Computed values

Calculations on a (100) slab of mercury(II) sulfide in Pmn21 (t_film = 9.6 Å) with PBEsol yield a CBM depth below vacuum of 5.05 eV.

With rVV10, we obtain for a two-dimensional (2D) nanosheet of PtSSe in C2/m (layer count 1) a CBM depth below vacuum of 4.71 eV.

Calculations on a (001) slab of MgNaRbO2 in C2/c (t_film = 6.9 Å) with HLE16 yield a CBM depth below vacuum of 1.51 eV.

With rVV10, we obtain for a two-dimensional (2D) nanosheet of SbAsO3 in P21/c (3 ML) a CBM depth below vacuum of 2.59 eV.

With MS-PBEl, we obtain for a two-dimensional (2D) nanosheet of LaH2I in P-3m1 (layer count 1) a CBM depth below vacuum of 3.52 eV.

Calculations on a two-dimensional (2D) nanosheet of ZnPS3 in P-1 (2 ML) with LDA yield a CBM depth below vacuum of 3.67 eV.

Calculations on a (0001) slab of ordered Sn0.5Ge0.5 in P63/mmc (14.1 Å layer with hydrogen surface passivation) with r2SCAN yield a CBM depth below vacuum of 4.41 eV.

Calculations on a (001) slab of NbSeI in F-43m (t_film = 10.7 Å) with HSE03+SOC (remark: doubtful: this k-mesh is coarse for a metal) yield a CBM depth below vacuum of 4.28 eV.

Calculations on a (10-10) film of CdSe (about 11 Å thick) with PBEsol yield a CBM depth below vacuum of 4.56 eV.

With rVV10, we obtain for a two-dimensional (2D) nanosheet of Au3TlO6 in C2/m (2 ML) a CBM depth below vacuum of 5.54 eV.

Calculations on a (110) slab of WRuO5 in Amm2 (t_film = 4.0 Å) with r2SCAN (remark: doubtful: a missing or small moment may come from starting with too little spin, or none) yield a CBM depth below vacuum of 6.98 eV.

With HSE06, we obtain for a (010) slab of ZnTlLiSe2 in C2/m (t_film = 8.3 Å) a CBM depth below vacuum of 2.71 eV.

With SG4, we obtain for the (010) surface of Rb2Au2SeTe in Amm2 (10.5 Å film) (remark: doubtful: the cells may differ in a second way, such as a distortion that only some of them made, so their differences needn't come from the stated change) a CBM depth below vacuum of 2.42 eV.

Calculations on a (100) slab of AgSbS in Pnma (t_film = 12.3 Å) with HSE12s+SOC yield a CBM depth below vacuum of 4.21 eV.

With HSE12, we obtain for the (110) surface of Cu2HgGeSe2Te2 in Fmm2 (14.9 Å film) (remark: doubtful) a CBM depth below vacuum of 4.51 eV.

Calculations on a (10-11) slab of Ru2SrO6 in P63/mcm (t_film = 4.1 Å) with HISS yield a CBM depth below vacuum of 5.85 eV.

With PBEsol, we obtain for a (100) slab of ordered In0.8Ga0.2N in Imm2 (t_film = 3.4 Å) a CBM depth below vacuum of 4.19 eV.

Calculations on a slab model of the (001) surface of CdCa2O3 (~10 Å slab cut parallel to the {110} planes of the cubic parent structure) with r2SCAN yield a CBM depth below vacuum of 1.60 eV.

Calculations on the (100) surface of Pb3O4 in Pbam (13.6 Å film) with HSE06 yield a CBM depth below vacuum of 4.31 eV.

Calculations on a (11-20) slab of MnTlAsI6 in P312 (t_film = 7.3 Å) with r2SCAN yield a CBM depth below vacuum of 3.92 eV.

Calculations on the (010) surface of MgZn4O5 in Immm (8.5 Å film) with r²SCAN+D3(BJ) yield a CBM depth below vacuum of 3.29 eV. Experimentally, Zn0.8Mg0.2O (P63mc) has an electron affinity of 3.7 eV (film, UPS and UV-vis Tauc gap).

With HSE06, we obtain for a (100) slab of ordered In0.2Ga0.8P0.2As0.8 in Imm2 (t_film = 8.1 Å) a CBM depth below vacuum of 3.74 eV.

With HSE06, we obtain for a (11-20) slab of ordered Mg0.25Hg0.75Te in R3m (t_film = 11.5 Å) a CBM depth below vacuum of 4.13 eV.

Calculations on a (001) slab of rock-salt lead polonide (t_film = 16.4 Å) with TASK yield a CBM depth below vacuum of 3.25 eV.